Computed values

- monoclinic Co-Ag-Cu compound Co9Ag2Cu (Pm): DFT-PBEsol magnetic moment per atom 1.20 μ_B/atom
- orthorhombic CdHgTe2 (cadmium mercury telluride) (Pmc21), (110) face, 4.0 Å thick layer: DFT-r2SCAN nearest-neighbor distance averaged over all atoms 2.772 Å, height difference between the highest and lowest nuclei in the film 2.110 Å, minimum distance between any two atoms 2.770 Å
- tetragonal BaSrCuWO6 (I-4): DFT-PBE formation energy from the elements -2.25 eV/atom
- Zr2InC MAX phase, tin-for-indium substitution, 1 out of 8: DFT-r2SCAN DOS within ~0.4 eV of E_F 0.282 states/eV per atom
- trigonal Mo4S7Se (P3m1), bromine-for-sulfur substitution (site 5 of 7), dopant: Br, 14.3%: PBE+D3(BJ) a-axis length 3.171 Å, unit-cell edge length c 24.94 Å, ⟨d⟩ from the doped site to its 3 NNs 2.684 Å, ΔV/V (per-atom volumes) 3.090 %
- rhombohedral Sn4S5Se3 (R3m): MACE-MPA-0 (machine-learned potential) incompressibility 35 GPa
- AgCuAl2 (P4mm), (110) surface, 8.0 Å film: DFT-r2SCAN workfunction 4.37 eV
- monoclinic TiPdSi2 (titanium palladium silicide) (P21/m), (010) face, 7.0 Å thick layer: PET-OMat-S (machine-learned potential) specific surface energy 1.27 J/m2
- Ti2TaNbC4 (R3m), neutral Nb-on-Ti antisite (site 2 of 2), 32-atom cell, from the pure elements: DFT-r2SCAN defect formation enthalpy ΔH_f 0.67 eV
- TiCu2Al (P4mm), (110) surface, 4.1 Å film: DFT-PBEsol DOS within ~0.2 eV of E_F 0.839 states/eV per atom
- tetragonal CuInTe2 (copper indium telluride) (I-42d), (110) face, 6.5 Å thick layer: DFT-HSE06 theoretical minimum direct band gap 1.354 eV; vs expt.: bulk CuInTe2 (I-42d): band gap = 0.93 eV (polycrystal, 295 K, diffuse reflectance)
- AuCuSn2 (P3m1): PBE+D3(BJ) DOS within ~0.4 eV of E_F 0.331 states/eV per atom
- tetragonal CaPd2Ge2 (calcium palladium germanide) (I4/mmm), (100) face, 8.7 Å thick layer: DFT-r2SCAN (remark: doubtful: it includes the strain energy of another functional's geometry) specific surface energy 1.07 J/m2
- monoclinic SnGeSiN4 (Pm), neutral nitrogen monovacancy (site 4 of 8), 28 atoms per supercell, pure elements as reference: DFT-PBEsol defect formation enthalpy ΔH_f 4.94 eV
- monoclinic Mn2V2O7 (manganese pyrovanadate) (C2/m): DFT (LDA) magnetic moment per atom 0.91 μ_B/atom
- hexagonal ZrN (zirconium nitride) (P63/mmc), (10-10) face, 11.0 Å thick layer: DFT-r2SCAN (remark: doubtful: it includes the strain energy of another functional's geometry) specific surface energy 1.71 J/m2
- monoclinic BaTeO3 (barium tellurite) (P21/m), (001) face, 13.5 Å thick layer: SCAN valence band maximum below the vacuum level 5.33 eV
- 4H-tin disulfide, freestanding sheet, 5 layers thick: MACE-MPA-0+D3(BJ) (machine-learned potential) cleavage energy E_cl 0.38 J/m2
- VF4, Sc substituting for V in a sheet, 1 in 4: DFT (LDA) a-axis length 4.544 Å, lattice constant b 5.499 Å, thickness t measured between outermost atomic centres 2.996 Å, ⟨d⟩ from the doped site to its 6 NNs 2.006 Å, relative variation of the area per atom 0.341 %
- KYF4 (potassium yttrium tetrafluoride), (11-20)-oriented film, ~8 Å thick, indexed on the ordered crystal's axes, outermost K replaced by Rb: DFT-PBE nearest-neighbor distance averaged over all atoms 2.275 Å, thickness t measured between outermost atomic centres 6.710 Å, distance from a substituent to the closest unsubstituted atom of the slab 2.816 Å
- tetragonal GaPSe4 (I-4), (100) face, 6.0 Å thick layer: DFT-PBE specific surface energy 0.26 J/m2
- Re3Co, (10-10) film, about 9 Å thick, with Mo for the outermost Re: DFT-r2SCAN DOS within ~0.2 eV of E_F 1.164 states/eV per atom
- rhombohedral BiSbTe3 (R3m): SCAN theoretical bandgap energy 0.00 eV
- trigonal Au-Cd-Sn compound AuCdSn2 (P-3m1), indium-for-cadmium substitution, 1 out of 9: PBE+D3(BJ) DOS within ~0.4 eV of E_F 0.355 states/eV per atom
- Al3FeCo2Ni2 (I4mm), neutral Ni vacancy, 32-atom cell, from the pure elements: DFT-PBEsol defect formation enthalpy ΔH_f 1.33 eV
- monoclinic Ge6TeSe5 (Cm), neutral germanium monovacancy (site 4 of 4), 36 atoms per supercell, pure elements as reference: MS2 (remark: doubtful: it includes the strain energy of another functional's geometry) defect formation enthalpy ΔH_f 0.49 eV
- monoclinic KH2N (P21/m): DFT-PBE conduction-band effective mass 0.45 m₀
- Mo2TeSe3, freestanding sheet: revPBE (remark: doubtful) workfunction 4.54 eV
- trigonal Co-Ni-Cu-Al compound CoNiCu2Al6 (P3m1), neutral aluminum monovacancy (next to 6 Al, 4 Cu and 1 Ni), 30 atoms per supercell, pure elements as reference: DFT-PBEsol defect formation enthalpy ΔH_f 2.42 eV
- Pd-Au-Sn compound PdAuSn2, (10-10)-oriented film, thickness ~15 Å, Sb replacing the outermost Sn atoms: DFT-PBEsol workfunction 4.71 eV
- hexagonal Au-Ag-Pd compound Au2AgPd (P-6m2), (11-20) face, 4.3 Å thick layer: DFT-PBE specific surface energy 1.10 J/m2
- monoclinic SnGeO4 (P21/c), (010) face, 4.7 Å thick layer: DFT-PBE specific surface energy 0.85 J/m2